First-principles data

1. silver indium ditelluride (AgInTe₂) [R3m]: hybrid DFT (HSE06) average volume per atom 34.4 Å3/atom [observed: AgInTe2 (I-42d): volume 33.02 Å³/atom (diffraction)]